DFT results

Compound; Symmetry; Case; measured; Method; Remark; Result
SnGeO4; No. 82; -; -; r2SCAN meta-GGA; -; "shear modulus (VRH average) 11.19 GPa; Hill Young's modulus E_H 28.44 GPa; second-order elastic constant C11 44.63 GPa; second-order elastic constant C12 -0.93 GPa; second-order elastic constant C13 17.47 GPa"
Ni5PtFeMn; No. 123; -; -; r2SCAN meta-GGA; -; magnetic moment per atom 1.34 μB per atom
SrAg2GeS2Se2; P1; -3% biaxial strain in the (010) plane, other dimensions held; -; r2SCAN meta-GGA; doubtful: the result may have an error that comes from the set-up or the analysis; d_max from S to its first coordination shell 2.724 Å
Al3CuNi4; No. 47; -; -; SevenNet-0 (machine-learned potential); -; bulk modulus B_0 166 GPa
Ru3MnGe4; No. 146; -; -; r2SCAN meta-GGA; -; magnetic moment per atom 0.50 μB per atom
TaPd6Sb; P4/mmm; -; -; MACE-MPA-0 (machine-learned potential); -; "second-order elastic constant C44 49.90 GPa; ν (Hill average) 0.346; longitudinal wave velocity of the polycrystalline aggregate 4.292 km s⁻¹; polycrystalline transverse sound velocity 2.081 km s⁻¹; Debye temperature Θ_D from the average sound velocity 274.9 K"
Cu9InSn2; P4/mmm; -; -; GGA-PBEsol; -; E_form 0.00 eV atom⁻¹
WMoNb2V4Te16; No. 38; -; -; PBEsol+DMFT; -; calculated VBM–CBM gap 0.00 eV
Ni5Nb; No. 216; at 3 GPa; -; r2SCAN meta-GGA; -; cell volume per atom 11.4 A^3/atom
AgSbS2 (silver antimony sulfide); No. 62; +1% biaxial strain in the (010) plane; unstrained AgSbS2 (miargyrite, monoclinic, Cc): band gap 1.72 eV (powder, diffuse reflectance spectroscopy); HSE06 hybrid DFT; -; "calculated E_g (direct) 1.974 eV; harmonic average of the effective mass of holes over crystal directions 1.389 m0; total energy per atom referenced to zero strain 0.766 meV atom⁻¹; mean in-plane stress σ_∥ (positive = tensile) 0.623 GPa"
Cd3Au4Zr2; No. 12; -; -; r2SCAN meta-GGA; -; "density ρ 12.45 g cm⁻³; mean NN distance 2.862 Å; lattice parameter a 8.191 Å; cell length b 4.731 Å; lattice parameter c 8.999 Å; β (conventional cell) 90.03 degrees"
γ-germanium nitride; No. 227; -1.6% biaxial strain in the (110) plane; unstrained Ge3N4 (Fd-3m): refractive index 2.4 (Brillouin scattering combined with laser ultrasonics); HSE06 hybrid DFT; -; "lowest photon energy hν with α ≥ 10 μm⁻¹ 5.515 eV; reflectivity R(λ = 589 nm) 16.06 %; RI at 589 nm 2.337; optical extinction coefficient at a wavelength of 589 nm 0.000; RI at 193 nm 2.976; optical extinction coefficient at a wavelength of 193 nm 0.419"
OsMnBaO6; No. 163; -; -; GGA-PBEsol; -; E_form -1.79 eV atom⁻¹
Zn10Au3CuMg2; No. 8; -; -; r2SCAN meta-GGA; -; E_form -0.17 eV atom⁻¹
CdZnCu4Si2S4Se4; No. 1; +1% uniaxial strain along [010]; -; N12-SX; -; calculated E_g (direct) 2.038 eV
HgAg2SiS4; No. 31; -; -; DFT-LDA; doubtful: it includes the strain energy of another functional's geometry; E_form -0.39 eV atom⁻¹